First-principles data

crystal	space group	system	method	remark	E_f [eV atom⁻¹]	observed
YAl2SiGe	P3m1	1 + 1 superlattice	GGA-PBEsol	-	-0.43	-
Zr3CN	R3m, #160	-	GGA-PBEsol	doubtful: it includes the strain energy of another functional's geometry	-1.21	-
BaSrCl4	P4/mmm, #123	1/1 SL	LDA	doubtful: it includes the strain energy of another functional's geometry	-2.73	-
VSiC2	P63mc, #186	-	GGA-PBE	-	0.07	-
MgZnSi2O6	P2/m, #10	2/2 SL	GGA-PBE	-	-2.30	-
Al2SeS	-	2D sheet	BLYP+D3	doubtful: it includes the strain energy of another functional's geometry	-1.02	-
HfZrCN	C2/m, #12	1/1 SL	GGA-PBE	-	-1.38	-
MgLaScO4	I4mm, #107	1/1 SL	GGA-PBEsol	-	-3.07	-
ZrVSiGe	Pmm2, #25	-	rVV10	doubtful: it includes the strain energy of another functional's geometry	-0.21	-
Li2MgAg	Pmmm, #47	3/3 SL	GGA-PBE	-	-0.15	-
Na2GaAlO4	P-3m1, #164	-	MS2	doubtful: it includes the strain energy of another functional's geometry	-1.90	-
Mg2Si	Fm-3m	-	r²SCAN	-	-0.20	formation enthalpy = -67 kJ/mol, or -0.23 eV/atom